{"compound": "Al3 N5 Y2", "space_group": "Immm", "method": "GGA-PBEsol", "V/N [A^3/atom]": 11.0}
{"compound": "Ir1 La2 Mn1 O6", "space_group": "P21/c", "method": "PBE+U", "V/N [A^3/atom]": 13.2}
{"compound": "copper indium oxide", "space_group": "P63/mmc", "system": "at the lattice parameters of CuScO2", "method": "GGA-PBEsol", "average nearest-neighbor distance ⟨d_NN⟩ [angstrom]": 1.868, "avg. NN distance at the In site (6 neighbors) [angstrom]": 2.128}
{"compound": "TiSiC2", "space_group": "Cm", "system": "-2.4% biaxial strain in the (001) plane", "method": "r²SCAN", "remark": "doubtful", "electron effective mass [m_0]": 0.57}
{"compound": "Hf2 S8 Ti1 Zr1", "space_group": "P2/m", "system": "+1.5% uniaxial strain parallel to [010]", "method": "PBE+D3(BJ)", "minimum optical phonon frequency ω_min at the Γ point (imaginary modes negative) [1/cm]": 15.88}
{"compound": "Ge1 Si1", "space_group": "P63/mmc", "method": "GGA-PBE", "crystal density [g/cm³]": 4.571, "average nearest-neighbor distance ⟨d_NN⟩ [angstrom]": 2.636, "a [angstrom]": 3.781, "cell parameter along the c axis [angstrom]": 5.909, "avg. NN distance at the Si site (6 neighbors) [angstrom]": 2.636}
{"compound": "As1 B2 Sb1", "space_group": "P-4m2", "system": "-2% equibiaxial strain in (001)", "method": "WC", "V/N [A^3/atom]": 15.6}
{"compound": "Ag1 B4 C4 In1", "space_group": "P2/m", "method": "GGA-PBE", "V/N [A^3/atom]": 11.4}
{"compound": "Cd1 Te2 Zn1", "space_group": "P3m1", "method": "Stillinger-Weber (force field)", "elastic constant C44 [GPa]": 16.62}
{"compound": "Al1 C3 Zr4", "space_group": "P63/mmc", "method": "MACE-MPA-0 (machine-learned potential)", "remark": "without LO-TO splitting", "top zone-centre optical mode [1/cm]": 623}
{"compound": "O'3-sodium nickel oxide", "space_group": "C2/m", "method": "PBE+U", "calculated bandgap energy [eV]": 0.32}
{"compound": "LuCdGe", "space_group": "P63mc", "method": "PW91", "V/N [A^3/atom]": 21.6}
{"compound": "MgZn3O4", "space_group": "Pm", "system": "-0.75% biaxial strain in the (010) plane", "method": "GGA-PBEsol", "electron effective mass [m_0]": 0.19}
{"compound": "Mg2 S1 Se1", "space_group": "Cm", "method": "PET-OMAD-S (machine-learned potential)", "ΔH_f [eV per atom]": -1.32}
{"compound": "Ti3MoSi2C6", "space_group": "C2", "method": "r²SCAN", "V/N [A^3/atom]": 12.1}
{"compound": "Mg2Cd2ZnHgTe6", "space_group": "P1", "method": "DFT-LDA", "V/N [A^3/atom]": 31.7}
{"compound": "Mg1 Se5 Zn4", "space_group": "R3m", "method": "GGA-PBE", "remark": "doubtful: it includes the strain energy of another functional's geometry", "ΔH_f [eV per atom]": -0.80}
{"compound": "As2 Ga5 P2 Sb1", "space_group": "I-4m2", "system": "+3.6% equibiaxial strain in (001)", "method": "TPSS", "electron effective mass [m_0]": 0.05}
{"compound": "C2 Si1 Zr1", "space_group": "P3m1", "method": "HSE", "calculated bandgap energy [eV]": 1.85}
{"compound": "Al4 As2 P1 Sb1", "space_group": "P3m1", "system": "at the lattice parameters of Ga4PAs2Sb", "method": "GGA-PBEsol", "minimum optical phonon frequency ω_min at the Γ point (imaginary modes negative) [1/cm]": 43.30}
{"compound": "Au1 Br1 I1 Li1", "space_group": "P3m1", "method": "PBE+D3(BJ)", "crystal density [g/cm³]": 6.079, "average nearest-neighbor distance ⟨d_NN⟩ [angstrom]": 2.694, "a [angstrom]": 4.308, "cell parameter along the c axis [angstrom]": 20.94, "avg. NN distance at the Li site (7 neighbors) [angstrom]": 2.823}
{"compound": "SiC", "space_group": "P63/mmc", "system": "at 4 GPa", "method": "vdW-DF2", "remark": "without LO-TO splitting", "top zone-centre optical mode [1/cm]": 987, "experimental value": "SiC (3C (zinc blende), F-43m) at ambient pressure: highest zone-centre phonon = 797.5 cm⁻¹ (292 K, FTIR reflectance)"}
{"compound": "bismuth disulfide", "space_group": "C2/m", "system": "-0.8% uniaxial strain parallel to [100]", "method": "SCAN", "electron effective mass [m_0]": 0.37}
{"compound": "niobium arsenide", "space_group": "I41md", "method": "r²SCAN", "remark": "without LO-TO splitting", "top zone-centre optical mode [1/cm]": 268, "experimental value": "highest zone-centre phonon = 268.2 cm⁻¹ (non-centrosymmetric body-centred tetragonal (NbAs type), single crystal, 300 K, polarized micro-Raman)"}